Computed values

When the (11-20) AlCu surface [P-6m2] (5.6 Å film) is calculated with LDA, the surface energy is 1.62 J/m2.
We ran GGA-PBEsol on the (110) CsCl-type CoSi surface [Pm-3m] (7.8 Å film) and found that its density of states within about 0.2 eV of the Fermi level is 0.678 states/eV per atom, its spin polarisation near the Fermi level is 1.62 % and its largest spin moment on one atom is 0.255 μB.
We ran PBE+D3(BJ) on Ga2Al2SiGeO10 [P1] (remark: doubtful: it includes the strain energy of another functional's geometry) and found that its energy of formation is -2.38 eV/atom.
When Hf2ZrS4TeSe [Cm] is calculated with r2SCAN+D3(BJ), the bulk modulus is 31 GPa.
When the (010) Ga3PAs2 surface [Imm2] (17.8 Å film) is calculated with r²SCAN, the ionization energy is 5.23 eV.
When a sheet of GeSb2S2Te2 is calculated with GGA-PBEsol (remark: doubtful), the electron affinity is 4.65 eV.
When ilmenite CdTiO3 [R-3] is calculated with r²SCAN, the volume is 11.9 Å³/atom. Measurements on it find a volume of 11.85 Å³/atom (diffraction).
We ran HSE03 on Pd-site Sb in K2PdBr4 [P4/mmm] (12.5% Sb) (remark: doubtful) and found that its computed widest gap near the Fermi level is 1.107 eV. Experimentally, undoped K2PdBr4 (P4/mmm) has an optical gap of 1.82 eV (single crystal, 8 K, optical absorption).
We ran RPBE on Ti-site Pb in TiNb2CN2 [P-3m1] (1 in 4) and found that its density of states within about 0.4 eV of the Fermi level is 0.405 states/eV per atom.
When CdInGaO4 [R3m] is calculated with GGA-PBEsol, the volume is 12.7 Å³/atom.
When Ta3Br8 [P-3m1] is calculated with PBE+D3(BJ), the volume is 25.3 Å³/atom.
When Sr2NCl [R-3m] (under +1% of biaxial strain in the (0001) plane) is calculated with HSE06@PBE, the computed widest gap near the Fermi level is 3.020 eV and the computed gap between filled and empty levels is 3.020 eV.
When BN [P-6m2] is calculated with rVV10, the lattice constant a is 2.516 Å, the density is 2.285 g/cm³, the mean distance to the nearest neighbour is 1.453 Å and the mean spacing of the layers is 3.289 Å. Experiment gives BN (P-6m2) a = 2.504, c = 6.674 Å (α-BN, graphite type). Experiment gives BN (cubic, F-43m) a density of 3.5 g/cm³ (298 K).
When the (10-10) HfSiO4 surface [P63mc] (5.1 Å film) is calculated with revTPSS, the ionization energy is 7.65 eV.
We ran GGA-PBEsol on the neutral La vacancy in alpha-LaC2 (24-atom cell, C-rich) and found that its defect formation energy is 5.11 eV.
When bcc Fe [Im-3m] is calculated with LDA, the density of states within about 0.2 eV of the Fermi level is 1.041 states/eV per atom, the mean Fermi velocity is 3.884 10⁵ m/s, the spin polarisation near the Fermi level is 43.09 % and the largest spin moment on one atom is 2.102 μB. In experiments on Fe (Im-3m), the ordered moment is 2.2 μB (bcc, for Fe, 0 K, neutron diffraction).
When the (010) surface of SnSi3 [Fmm2] (4.8 Å film, hydrogen-capped) is calculated with GGA-PBE, the ionization energy is 5.00 eV.
When Rb2ZnNiCl6 [P-3m1] is calculated with optB88-vdW, the shear modulus (Hill average) is 7.76 GPa, the Young's modulus (Hill average) is 20.97 GPa, the largest spin moment on one atom is 1.432 μB, the energy of mixing from RbNiCl3 and RbZnCl3 in the P63/mmc structure is 1.135 meV/atom and the Poisson's ratio (Hill average) is 0.351.
We ran LDA+U on a sheet of tolbachite (CuCl2) [C2/m] (1 layer) and found that its net moment is 0.33 μB/atom.
When NiAs-type AlAs [P63/mmc] is calculated with MS2 (remark: doubtful), the density of states within about 0.4 eV of the Fermi level is 0.191 states/eV per atom.
When the (010) surface of TiMoP2 [Imm2] (4.9 Å film) is calculated with GGA-PBEsol, the work function is 4.45 eV.
We ran MACE-MPA-0 (machine-learned potential) on Al4SnGeSi2O14 [Cm] (remark: doubtful: the cell and its end members may not have kept one structure) and found that its energy of mixing from Al2GeSiO7 and Al2SnSiO7 in the Cm structure is 9.901 meV/atom.
When Pb-site Al in In4Sn3Pb [I-42m] (1 in 4) is calculated with GGA-PBEsol, the substitution energy is 0.36 eV.
When AuCu2Sn3 [C2/m] is calculated with GGA-PBEsol, the computed band gap is 0.00 eV.
When the (110) surface of Fe3PtPd2 [P4/mmm] (5.8 Å film) is calculated with PET-OMat-S (machine-learned potential), the surface energy is 1.95 J/m2.
When the (11-20) In2PSb surface [R3m] (6.6 Å film) is calculated with GGA-PBEsol, the ionization energy is 4.87 eV.
We ran LDA on Cd substituting for Al (site 7 of 8) in Al8Se5S3 [Pm] (1 in 16) (remark: doubtful: it includes the strain energy of another functional's geometry) and found that its substitution energy is 1.63 eV.
We ran MACE-MPA-0 (machine-learned potential) on Ag3Al4 [C2/m] and found that its bulk modulus is 83 GPa.
We ran GGA-PBE on CdO [Fm-3m] and found that its density of states within about 0.2 eV of the Fermi level is 0.047 states/eV per atom.
When Fe5CoRhPd3 [P4mm] is calculated with PW91, the net moment is 1.82 μB/atom.
When Al3AsP2O12 [C2] is calculated with MACE-MPA-0 (machine-learned potential), the volume is 14.3 Å³/atom.
When the (10-10) Al5GaAs6 surface [P31m] (6.1 Å film) is calculated with GGA-PBE, the electron affinity is 4.50 eV.